Calculated properties

## orthorhombic C1 Ge1 Si4 in Imm2
DFT-LDA results
volume: 16.7 Å³/atom

## α-tantalum hemicarbide
DFT-LDA results
volume: 13.4 Å³/atom
experiment: volume 13.77 Å³/atom (293 K, diffraction)

## TaNb4P5 in Amm2
PET-OMat-S (machine-learned potential) results
volume: 16.2 Å³/atom

## KTaO3 in Pm-3m, +1% biaxial strain in the (001) plane
GGA-PBE results
volume: 13.3 Å³/atom
experiment: unstrained KTaO3 (Pm-3m): volume 12.69 Å³/atom (298 K, diffraction)

## rhombohedral As1 Hg2 I1 in R3m
GGA-PBE results
volume: 36.7 Å³/atom

## rhombohedral Ge1 S1 Se1 Sn1 in R3m, -2% biaxial strain in the (0001) plane
GGA-PBEsol results
volume: 22.3 Å³/atom

## orthorhombic rubidium hydroxide in Cmcm, -2% biaxial strain in the (001) plane
GGA-PBE results
volume: 17.9 Å³/atom

## LiCuS in F-43m
r²SCAN+D3(BJ) results
volume: 13.7 Å³/atom